Ba2Ge2PtSi (Pmm2, No. 25) / r²SCAN+rVV10 / formation energy per atom -0.7 eV per atom
SnSiO3 (P2/c) / DFT (PBEsol) / D_calc 4.40 g/cm^3 / energy above the convex hull of competing phases 25 meV/atom
K8Ag8Mg8HfSn7O32 (P1) / r²SCAN+rVV10 / formation energy per atom -1.9 eV per atom
Sn3O4 (tritin tetraoxide) (P2_1/c, No. 14) / hybrid DFT (HSE06) / computed smallest direct gap 2.28 eV
Zr7W2Ge2C8 (P63/mmc), (0001) surface / DFT (LDA) / work function 5.7 eV
As16Co7CuO48 (C2/m, No. 12) / hybrid DFT (HSE06) / computed energy band gap 3.1 eV
Ba2TiO4 (dibarium titanate) (P2_1/c, No. 14) / r²SCAN+rVV10 / K0 72 GPa
Cr2Zr2TiO12 (C2/c) / DFT (r2SCAN) / net magnetization 0.0 μB/atom
La4Ti3O12 (lanthanum titanium oxide) (R-3, No. 148), neutral vacancy on the O sublattice (VO), O-rich / DFT (r2SCAN) / defect formation energy 6.1 eV
Ta6AuC4Sb (Pmmn) / DFT (r2SCAN) / net magnetization 0.0 μB/atom
Sc2Hf2N (scandium hafnium nitride) (P4/mmm, No. 123) / DFT (r2SCAN) / volume per atom 19 Å³ per atom
CaB6 (calcium boride) (Pm-3m, No. 221) / DFT (r2SCAN) / formation energy per atom -0.5 eV per atom [expt.: formation enthalpy = -28.6 kcal/mol, or -0.177 eV/atom (298 K)]
intermetallic BaMg9Pt2 (I4_1/amd, No. 141) / DFT (r2SCAN) / volume per atom 22 Å³ per atom
Ti9Si5Te2 (P21/c) / DFT (PBEsol) / D_calc 5.34 g/cm^3 / energy above the convex hull of competing phases 8 meV/atom / density of states at the Fermi level 0.61 per eV per atom
KNaO5Si2 (P-1, No. 2) / r²SCAN+rVV10 / K0 35 GPa
intermetallic Mn4Al3 (C2/m, No. 12) / DFT (r2SCAN) / largest atomic magnetic moment 3.48 μ_B / magnetic polarization J 0.00 T / modulus of the electron spin polarization P(EF) 0.00 % / ferromagnetic stabilization energy relative to the lowest competing magnetic order -87 meV per magnetic atom
intermetallic Co24OsPt23 (Cmmm, No. 65) / DFT (r2SCAN) / volume per atom 13 Å³ per atom
MnNi2In2 (P-3m1), (11-20) surface / DFT (r2SCAN) / work function 4.3 eV
CuGeLaN (P4/nmm, No. 129) / DFT (r2SCAN) / net magnetization 0.0 μB/atom
La3Mg2Ag4As6 (lanthanum magnesium silver arsenide) (P31m, No. 157) / DFT (r2SCAN) / net magnetization 0.0 μB/atom
HfZrFe4Si2 (hafnium zirconium iron silicide) (P4/mmm, No. 123), (101) surface plane, no spin / DFT (r2SCAN) (remark: may be polar) / surface energy 3.1 J/m²
intermetallic W26Cu (Im-3m, No. 229), no spin / DFT (r2SCAN) / D_calc 18.85 g/cm^3 / cohesive energy 7.75 eV per atom / density of states at the Fermi level 0.474 per eV per atom
Sr4Ru3O12 (strontium ruthenium oxide) (R-3, No. 148), (01-15) surface plane / DFT (r2SCAN) / surface energy 0.8 J/m²
CaSmHf3N5 (calcium samarium hafnium nitride) (R3m, No. 160) / DFT (r2SCAN) / K0 205 GPa
BaSrTcO5 (Pnma) / DFT (r2SCAN) / D_calc 5.94 g/cm^3 / energy above the convex hull of competing phases 8 meV/atom / cohesive energy 5.50 eV per atom
La4AlTe3 (Pm-3m) / DFT (r2SCAN) / volume per atom 34 Å³ per atom
GeP2S6(0001) slab (R3, No. 146) / band alignment in G0W0 (on r²SCAN's bands) / ionisation potential of the most stable crystal face from one-shot GW 7.24 eV / electron affinity from one-shot GW 5.27 eV
Cs2IO12Ta3 (P4_332, No. 212) / DFT (r2SCAN) / volume per atom 16 Å³ per atom
TaNb11Si11B (Imm2), (110) surface / DFT (r2SCAN) / surface energy 1.6 J/m²
cubic perovskite strontium manganese trioxide / hybrid DFT (HSE06) / computed energy band gap 1.9 eV [expt.: SrMnO3 (4H hexagonal perovskite, P63/mmc): band gap = 2.5 eV (film, UV-Vis transmission)]
LaAu3O6 (lanthanum gold oxide) (C2/c, No. 15) / DFT (r2SCAN) / formation energy per atom -1.1 eV per atom
KGa3O5 (potassium gallium oxide) (Pna2_1, No. 33) / DFT (r2SCAN) / D_calc 4.24 g/cm^3 / cohesive energy 4.66 eV per atom